DFT results

Compound	Symmetry	Case	Theory	Remark	Result	experimental value
Y3PdAg2	P4/mmm	(110) surface, 7.5 Å film	optB88-vdW	-	electron work function 3.50 eV	-
Zn4HfSnO8	P2/m	-	r2SCAN	-	lattice parameter along the a axis 5.204 Å; lattice parameter b 3.253 Å; unit-cell parameter c 9.615 Å	-
Cu2SnS3	Cmc21	(110) surface, 11.4 Å film	HSEsol	-	ionization potential (IP) 5.81 eV	Cu2SnS3 (Cc): ionisation energy 5.18 eV (powder, photoemission yield spectroscopy)
tetragonal Ag2AlGaS4	I-4	-	SevenNet-l3i5+D3(BJ) (machine-learned potential)	-	mean atomic volume 21.1 Å3/atom	-
triclinic CsGeBrI2	P1	neutral V_{Ge}, 30-atom cell, chemical potentials of the pure elements	MACE-MPA-0 (machine-learned potential)	-	E_form 1.21 eV	-
tetragonal Ba2IrAgN	P4/mmm	neutral V_{Ba}, 30-atom cell, chemical potentials of the pure elements	PBEsol	-	E_form 2.66 eV	-
(110) tetragonal Zr5RuCo4 surface	P4/mmm	6.7 Å thin film	r2SCAN+rVV10	-	net spin moment 0.20 Bohr magnetons per atom	-
tetragonal rutile SnO2	-	Br_{O}, 1/16 substitution	r2SCAN	-	calculated maximum bandgap in the neighbourhood of the Fermi energy 0.972 eV; calculated E_LUMO − E_HOMO 0.000 eV	undoped SnO2 (P42/mnm): band gap 3.5 eV (approximate)
Mo3WCr2Pd2N2	Fmmm	-	MACE-MPA-0 (machine-learned potential)	-	mean atomic volume 13.2 Å3/atom	-
trigonal Rb2NaRhBr6	P-3m1	-	PBEsol	-	θD from elastic constants 121.4 K	-
tetragonal NbW8	I4/mmm	-	PBEsol	-	formation energy per atom -0.03 eV per atom	-
monoclinic In8P3As2Sb3	Cm	C_{P} (site 1 of 3), 1/9 substitution	PET-OMat-S (machine-learned potential)	-	substitution energy 3.26 eV	-
(100) orthorhombic Ba4AsBr5 surface	Immm	7.3 Å thin film	r2SCAN	-	mean NN distance 3.157 Å; height difference between the highest and lowest nuclei in the film 5.146 Å; shortest nearest-neighbor distance 3.069 Å	-
monoclinic In3GaTeSeS2	Pm	-	r2SCAN	doubtful: it relaxed to a cell whose proportions differ from the given one's by over 8%	K0 19 GPa	-
(100) monoclinic BaSF surface	C2/m	11.7 Å thin film	HSE06	-	specific surface energy 0.61 J/m2	-
tetragonal CaBi	P4/mmm	-	PET-MAD-S 1.6 (machine-learned potential)	-	mean atomic volume 30.3 Å3/atom	-
monoclinic ZrNi3Ge2Si2	Pm	neutral V_{Ge} (6-fold site), 32-atom cell, chemical potentials of the pure elements	PBEsol	-	E_form 0.31 eV	-
monoclinic CsRbAg2HfSe4	P2	neutral V_{Rb}, cell size N_atoms = 36	LDA	-	calculated maximum bandgap in the neighbourhood of the Fermi energy 1.554 eV; calculated E_LUMO − E_HOMO 0.000 eV	-
LaLu2TaO7	Cmcm	W substituting for Ta, 1 in 4	r2SCAN+D3(BJ)	-	net μ_spin per cell 1 μ_B; maximum site-projected spin moment 0.518 μ_B	-
cubic VPt3	Pm-3m	Mg_{Pt}, doped with 4.17% magnesium	r2SCAN	doubtful: the k-mesh, or the interpolation on it, may be too coarse	net μ_spin per cell 11.81 μ_B	-
Ba4Pd3Cu	Pmm2	Au substituting for Pd (site 1 of 3), 1 in 12	HSE12	-	electronic DOS in a window of about ±0.4 eV centered on the Fermi energy 0.415 states/eV per atom	-
Lu2HfIn5	Cmmm	-	r2SCAN	-	mean atomic volume 23.3 Å3/atom	-
hexagonal BaIrGa2	P6_3/mmc	-	SevenNet-l3i5 (machine-learned potential)	-	polycrystalline shear modulus in the Voigt-Reuss-Hill approximation 24.46 GPa; Young's modulus (Voigt–Reuss–Hill average) 66.59 GPa; C11 145.2 GPa; C12 98.96 GPa; C13 41.77 GPa; C33 101.0 GPa	-
(100) orthorhombic GeSiCSn surface	Pmm2	12.6 Å thin film	PBEsol	doubtful	electron work function 4.73 eV	-